formula; symmetry; case; observed; functional; remark; result
Al2GaInSb4; P1, No. 1; Cm-type order, 54% pairs of dissimilar atoms; -; GGA-PBEsol; -; energy relative to the Cm ordering with 46% unlike pairs 1.740 meV per atom
ZrSiN2O; Cm, No. 8; -; -; GGA-PBE; -; computed energy band gap 2.78 eV
ZrSi3C2Ge2; P3m1, No. 156; -; -; SevenNet-l3i5 (machine-learned potential); doubtful: it includes the strain energy of another functional's geometry; heat of formation 0.05 eV per atom
α-lithium metaborate; -; uniaxial [001] strain of -1.5%; -; GGA-PBEsol; doubtful; hole eff. mass (directional harmonic avg.) 2.137 m_0
SbAsN2; -; two-dimensional structure, biaxial in-plane strain ε = +0.75%; -; PET-MAD-S 1.6+D3(BJ) (machine-learned potential); -; "strain energy 0.969 meV per atom; mean normal membrane stress (tension positive) 0.657 N/m"
Li2GeTeO6; R3, No. 146; biaxially strained by +2% in the (0001) plane; -; LAK; -; electron effective mass m* 0.54 m_0
InZr2C MAX phase; -; -; -; GGA-PBEsol; -; V/N 17.9 Å³ per atom
PbHgI4; R-3m; -; -; DFT-LDA; -; V/N 36.7 Å³ per atom
Co2Li9Sr; P6/mmm, No. 191; -; -; MACE-MPA-0 (machine-learned potential); -; min. optical phonon freq. at Γ (imag. as negative) 42.47 1/cm
LuYO3; P3m1, No. 156; -; -; GGA-PBEsol; -; "a-axis lattice constant 3.583 Å; unit-cell parameter c 5.716 Å; crystal density 8.148 g/cm3; average distance from each atom to its closest neighbor 2.223 Å"
Sn5C4Ge; P3m1, No. 156; -; -; GGA-PBEsol; -; heat of formation 0.76 eV per atom
NiCu5Ti4; P4/mmm, No. 123; -; -; MACE-MPA-0 (machine-learned potential); without LO-TO splitting; highest-frequency Γ mode without LO–TO splitting 238 1/cm
Mg3Se2Te; P6_3mc, No. 186; -; -; mBJ; -; electron effective mass m* 0.27 m_0
TaTiW2O8; Cm, No. 8; same cell size and shape as W2TiVO8; -; revTPSS; -; computed energy band gap 0.00 eV
MgAgFeF6; P321; -; -; r²SCAN; -; max. atomic spin moment m_s 4.290 μ_B
TcLiAgCl6; R3, No. 146; -; -; DFT-LDA; -; DOS near E_F (about ±0.2 eV) 0.982 states/eV per atom
ZnNa6Ge2; C2/m, No. 12; same cell size and shape as Na6ZnSn2; -; r²SCAN+rVV10; -; DOS near E_F (about ±0.2 eV) 0.051 states/eV per atom
chlorargyrite (silver chloride); -; biaxially strained by +1.5% in the (110) plane; -; PET-OMAD-S (machine-learned potential); -; "strain energy 1.069 meV per atom; direction-averaged in-plane stress σ_ip (positive for tension) 0.569 GPa"
In3PAs2; Pmm2, No. 25; biaxially strained by +2% in the (001) plane; -; GGA-PBEsol; -; min. optical phonon freq. at Γ (imag. as negative) 42.29 1/cm
AlGaPSb; Pmm2, No. 25; -; -; PET-OMat-S+D3(BJ) (machine-learned potential); -; min. optical phonon freq. at Γ (imag. as negative) 71.47 1/cm
Sc2LuAlO6; R3; -; -; GGA-PBE; -; low-frequency dielectric constant 18.6
C3Si2; R3m; -; -; GGA-PBEsol; -; V/N 9.7 Å³ per atom
indium; R-3m, No. 166; -; -; r²SCAN; -; "DOS near E_F (about ±0.4 eV) 0.404 states/eV per atom; highest Γ-point phonon frequency of the simulation cell 136.6 1/cm"
zirconium silicate; F-43m, No. 216; -; ZrSiO4 (zircon, I41/amd): formation enthalpy = -2023.8 kJ/mol, or -3.4959 eV/atom (298 K); GGA-PBEsol; doubtful: it includes the strain energy of another functional's geometry; heat of formation -3.06 eV per atom
Ti2CO2; I-4m2, No. 119; at p = 2 GPa; -; MACE-MPA-0 (machine-learned potential); -; V/N 14.1 Å³ per atom
Ga3In2P3As2; Cm, No. 8; -; -; GGA-PBE; -; V/N 24.1 Å³ per atom
ZrHfCaBaO6; F-43m, No. 216; same cell size and shape as SrCaHfZrO6; -; HSE06@PBE; -; computed energy band gap 5.33 eV
SnZrTe4; P2/m, No. 10; uniaxial [001] strain of +2%; -; PBE+D3(BJ); -; V/N 30.7 Å³ per atom
La3AlP; Pm-3m; -; -; PET-MAD-S 1.6 (machine-learned potential); -; "longitudinal wave speed c_L in a polycrystal 4.212 km/s; v_t (polycrystal) 2.391 km/s; elastic Debye temperature θ_D 244.0 K"
antifluorite potassium selenide; -; biaxially strained by -1.5% in the (001) plane; unstrained K2Se (Fm-3m): volume = 37.69 Å³/atom (diffraction); GGA-PBEsol; -; V/N 36.1 Å³ per atom
SnGe2Si3N8; Pm, No. 6; biaxially strained by +1.2% in the (001) plane; -; DFT-LDA; -; computed smallest direct gap 2.510 eV
CuNi2Co; C2/m, No. 12; biaxially strained by +1% in the (001) plane; -; GGA-PBE; -; "DOS near E_F (about ±0.2 eV) 1.041 states/eV per atom; mean Fermi velocity ⟨v_F⟩ 2.665 10⁵ m/s; degree of spin polarisation around E_F -66.71 %; max. atomic spin moment m_s 1.709 μ_B"